{"formula": "ordered Cd0.5Zn0.5S0.5Se0.5", "sg": "No. 25", "case": "[010] axis strained by +3.6%, remaining dimensions unchanged", "measured": "Cd0.5Zn0.5S0.5Se0.5 (wurtzite, P63mc): band gap 2.45 eV (film, 300 K, optical transmission)", "xc": "HSE06@PBE", "calculated band gap Eg [eV]": 1.72}
{"formula": "BeF2", "sg": "No. 225", "xc": "GGA-PBE", "calculated band gap Eg [eV]": 6.14}
{"formula": "Ta2O5", "sg": "No. 139", "case": "under 20 GPa", "measured": "Ta2O5 (phase not stated) at ambient pressure: band gap 3.85 eV (crystalline)", "xc": "GGA-PBEsol", "calculated band gap Eg [eV]": 1.82}
{"formula": "Mg2ZnO3", "sg": "I4/mmm", "case": "+1.6% biaxial strain in the (001) plane, other dimensions held", "xc": "PBE0@PBE", "calculated band gap Eg [eV]": 4.89}
{"formula": "Sr2MgTeO6", "sg": "C2/m", "xc": "r²SCAN", "calculated band gap Eg [eV]": 3.37}
{"formula": "ordered HfSn0.5Si0.5O4", "sg": "No. 119", "case": "-1.5% (110) biaxial strain", "xc": "GGA-PBEsol", "calculated band gap Eg [eV]": 3.61}
{"formula": "Sn2SSe2Te", "sg": "P3m1", "case": "at 6 GPa", "xc": "PBE+D3(BJ)", "calculated band gap Eg [eV]": 0.00}
{"formula": "B2 MnPd", "sg": "Pm-3m", "case": "+2% uniaxial strain along [001]", "measured": "unstrained MnPd (P4/mmm): band gap 0 eV (metallic, no gap)", "xc": "LDA (VWN)", "calculated band gap Eg [eV]": 0.00}
{"formula": "Pb3CaI8", "case": "atomically thin sheet", "xc": "r2SCAN+rVV10", "calculated band gap Eg [eV]": 3.16}
{"formula": "MnCdSeTe", "sg": "No. 8", "xc": "HSE", "calculated band gap Eg [eV]": 1.58}
{"formula": "BiWBr", "sg": "No. 187", "xc": "r2SCAN+rVV10", "calculated band gap Eg [eV]": 0.00}
{"formula": "NiHfSi", "sg": "No. 216", "case": "+1.5% (001) biaxial strain", "xc": "GW (G0W0 from PBE)", "calculated band gap Eg [eV]": 1.18}
{"formula": "TiS2", "sg": "P-3m1", "case": "+3% biaxial strain in the (0001) plane", "measured": "unstrained TiS2 (P-3m1): band gap 0.2 eV (approximate, degenerate semiconductor)", "xc": "GFN1-xTB (tight binding)", "remark": "doubtful: it relaxed to a cell whose proportions differ from the given one's by over 8%", "calculated band gap Eg [eV]": 0.00}
{"formula": "ullmannite NiSbS", "measured": "band gap 0 eV (metallic, no gap)", "xc": "GGA-PBEsol", "calculated band gap Eg [eV]": 0.00}
{"formula": "ordered WS0.75Se1.25", "sg": "No. 8", "case": "-0.75% (100) biaxial strain", "xc": "GFN1-xTB (tight binding)", "calculated band gap Eg [eV]": 1.45}
{"formula": "Al9Co2", "sg": "No. 14", "case": "at the lattice parameters of Ir2Al9", "xc": "r2SCAN+rVV10", "calculated band gap Eg [eV]": 0.00}
{"formula": "IrMoSe2Te2", "sg": "No. 10", "xc": "DFT-LDA", "calculated band gap Eg [eV]": 0.00}
{"formula": "stannite-type SnCdCu2S4", "case": "at the lattice parameters of Cu2ZnSnS4", "measured": "unstrained SnCdCu2S4 (tetragonal, I-42m): band gap 1.39 eV", "xc": "HSE", "calculated band gap Eg [eV]": 1.14}
{"formula": "Ga2BAsSb2", "sg": "No. 156", "xc": "PBEsol+D3(BJ)", "calculated band gap Eg [eV]": 0.00}
{"formula": "CaCdF4", "sg": "R-3m", "xc": "rSCAN", "calculated band gap Eg [eV]": 4.88}
{"formula": "AlTlSe2", "sg": "No. 140", "case": "(100) biaxial strain, ε∥ = +2.25%, ε⊥ = 0", "xc": "GW (G0W0 from PBE)", "calculated band gap Eg [eV]": 1.27}
{"formula": "InTe", "sg": "P63/mmc", "measured": "InTe (P63/mmc): band gap 2.1 eV (film, 1 layer, scanning tunnelling spectroscopy)", "xc": "HSE", "calculated band gap Eg [eV]": 0.84}
{"formula": "Nb3VO8", "sg": "Cmmm", "case": "-3% uniaxial strain along [010]", "xc": "LDA+U", "remark": "not the ground state", "calculated band gap Eg [eV]": 0.00}
{"formula": "MnFe2", "sg": "C2/m", "case": "-2.4% biaxial strain in the (010) plane, other dimensions held", "xc": "GGA-PBEsol", "calculated band gap Eg [eV]": 0.00}
{"formula": "xenotime-type ScPO4", "case": "under uniaxial strain of +1.5% in the [110] direction", "measured": "unstrained ScPO4 (I41/amd): band gap 7.2 eV", "xc": "r²SCAN", "calculated band gap Eg [eV]": 5.27}
{"formula": "ordered In0.25Ga0.75N", "sg": "No. 156", "case": "(0001) biaxial strain, ε∥ = +1%, ε⊥ = 0", "measured": "In0.25Ga0.75N (alloy, P63mc): band gap 2.55 eV (film, 105 nm, 295 K, optical transmission)", "xc": "PBE0@PBE", "calculated band gap Eg [eV]": 2.21}
{"formula": "AlGaInP3", "sg": "No. 156", "case": "+2% (0001) biaxial strain", "xc": "HSE06@PBE", "calculated band gap Eg [eV]": 1.75}
{"formula": "CSiO4", "sg": "No. 44", "xc": "HSEsol", "calculated band gap Eg [eV]": 7.33}
{"formula": "NiCoGeSi", "sg": "No. 4", "case": "+1.5% (010) biaxial strain", "xc": "RPBE", "calculated band gap Eg [eV]": 0.00}
{"formula": "zinc-blende SiGe", "sg": "F-43m", "case": "-1.6% biaxial strain in the (001) plane", "measured": "Si0.5Ge0.5 (alloy, amorphous): optical gap 1.43 eV (film, hydrogenated a-Si,Ge:H, about 50 at.% Ge, magnetron sputtered, Tauc plot)", "xc": "HSE06@PBE", "calculated band gap Eg [eV]": 0.90}
{"formula": "NbTaO5", "sg": "No. 10", "case": "-1% (100) biaxial strain", "xc": "GGA-PBEsol", "calculated band gap Eg [eV]": 1.86}
{"formula": "MgSnS2", "sg": "No. 99", "case": "at the lattice parameters of SnCdS2", "xc": "rSCAN", "calculated band gap Eg [eV]": 0.38}